monoclinic ZrNbS₄ (P2/m) by MS-B86bl => calculated band gap Eg 0.00 eV
tetragonal TaTiW₂ (P4₂/mmc) by LDA => calculated band gap Eg 0.00 eV
tetragonal Rb₂CdPbTe₄ (P4₂/mcm) by sX-LDA => calculated band gap Eg 0.00 eV
tetragonal Pt₅CuZn₄ (P4/mmm) by LDA => calculated band gap Eg 0.00 eV
ZrPt2SSe5 (P3m1) by N12-SX => calculated band gap Eg 0.45 eV
MnRu4Pb3 (I4/mmm), +0.8% biaxial strain in the (001) plane by HSE06 => calculated band gap Eg 0.00 eV
tetragonal Rb₂TeO₂F₄ (I4/m), uniaxial strain ε = -2.25% along [100] by GW (G₀W₀@r2SCAN) => calculated band gap Eg 7.48 eV
TiWS2Se2 (P-3m1), -0.5% biaxial strain in the (0001) plane by r2SCAN+D3(BJ) => calculated band gap Eg 0.00 eV
Pd3Au2Ga2 (C2/m), -3% uniaxial strain along [001], other dimensions held by vdW-DF2 => calculated band gap Eg 0.00 eV
VMo2S4Te2 (P3m1), on the lattice of WMo2S4Te2 by LDA => calculated band gap Eg 0.00 eV
cubic Ba₂TiSnO₆ (Fm-3m) by WC => calculated band gap Eg 2.98 eV
Pd3Ni13 (P-6m2), at 10 GPa by SOGGA => calculated band gap Eg 0.00 eV
trigonal SrPd₂O₆ (P-31m) by HSE06 => calculated band gap Eg 0.00 eV
orthorhombic AgInTe₂ (Pna2₁) by B1WC => calculated band gap Eg 1.02 eV; vs experiment: AgInTe2 (I-42d): band gap 0.96 eV
monoclinic C₄H₃N₃ (Pc), uniaxial strain ε = +3% along [001] by DD-r2SCANH => calculated band gap Eg 7.29 eV
alpha-SnO (P4/nmm), +1.2% shear, axes [001] and [110] by HSE06+D3(BJ) => calculated band gap Eg 0.34 eV; vs experiment: unstrained SnO (P4/nmm): band gap 0.7 eV